Crystal, Symmetry, Case, Method, Remark, Volume per atom [Å3/atom], observed
hexagonal lithium iodide, -, -, r2SCAN, -, 33, LiI (Fm-3m): volume 27.00 Å³/atom (diffraction)
La3ScN, Pm-3m, -, PBEsol, -, 26, -
V (vanadium), No. 229, -, LAK, -, 14, volume 13.78 Å³/atom (diffraction)
Cs2AuSbCl6, Fm-3m, -, SCAN, -, 30, -
AlCuIr, No. 156, -, SevenNet-0 (machine-learned potential), -, 13, -
NaN3 (sodium azide), No. 166, P = 3 GPa, PET-OMAD-S (machine-learned potential), -, 13, -
HfTaC2, No. 164, -, PBE, -, 12, -
brucite (MgH2O2), -, +0.5% strain applied along the [11-20] axis, PBE+D3(BJ), -, 8, unstrained MgH2O2 (P-3m1): volume 8.15 Å³/atom (diffraction)
rocksalt cadmium telluride, No. 225, -, PBE, -, 29, CdTe (F-43m): volume 34.01 Å³/atom (diffraction)
β-cesium chloride, -, -, PBE, -, 44, volume 43.24 Å³/atom (diffraction)
AlBPSb, No. 156, +2.4% strain applied along the [0001] axis, MACE-MPA-0 (machine-learned potential), -, 20, -
CdCaC2O6, No. 148, -, PET-OMat-S (machine-learned potential), -, 12, -
Cd3V, No. 139, -, PET-OMat-S (machine-learned potential), doubtful: it relaxed to a cell whose proportions differ from the given one's by over 8%, 20, -
ReSTe, No. 216, -, PET-OMAD-S (machine-learned potential), -, 21, volume 21.19 Å³/atom (diffraction)
B1 potassium iodide, -, -, AM05, -, 45, volume 43.78 Å³/atom (diffraction)
B2 ruthenium monosilicide, -, -, optB88-vdW, -, 13, -
Nb2CP MAX phase, -, -, r2SCAN, -, 14, -
Ba2InNbO6, Fm-3m, -, PBEsol, -, 14, -
zinc-blende AlAs, F-43m, -, PET-OMAD-S (machine-learned potential), -, 23, volume 22.67 Å³/atom (diffraction)
Cu2O, Pn-3m, -1% biaxial strain in the (001) plane, SCAN, -, 13, unstrained Cu2O (Pn-3m): volume 12.96 Å³/atom (diffraction)
CrB-type calcium monosilicide, No. 63, -, PBEsol, -, 23, volume 24.22 Å³/atom (diffraction)
reidite (ZrSiO4), I41/a, -, rigid-ion Morse (force field), -, 10, volume 10.09 Å³/atom (diffraction)
B2AsN, No. 115, -, r2SCAN, -, 10, -
Ru2AgNi, No. 123, -, LDA, -, 13, -